First-principles data

In the lab, AgGaSe2 (I-42d) shows a volume of 24.26 Å³/atom (diffraction). GGA-PBEsol predicts that chalcopyrite AgGaSe2 has a volume of 24.3 Å³ per atom. When AgCl (Fm-3m) is measured, the longitudinal speed of sound is 3.114 km/s (rock salt, 295 K, Hill average of single-crystal elastic constants, ultrasonic pulse), the transverse speed of sound is 1.206 km/s (rock salt, 300 K, Hill average of single-crystal constants, ultrasonic pulse) and the Debye temperature is 180 K. RPBE predicts that rock-salt AgCl [Fm-3m, #225] has a longitudinal sound velocity of 2.65 km s⁻¹, a transverse elastic wave velocity of 0.892 km s⁻¹ and a T_D of 102 K. When Y2SiO5 (C2/c) is measured, the static permittivity is 10.96 (middle principal value, infrared generalized ellipsometry). PBE0 gives X2-Y2SiO5 [C2/c] an ε(0) of 10.7. In experiments on GaAs (F-43m), the C44 is 59 GPa (zincblende). vdW-DF3-opt2 gives cubic GaAs an elastic modulus C33 of 102 GPa, an elastic modulus C44 of 52.9 GPa and an elastic modulus C66 of 52.9 GPa.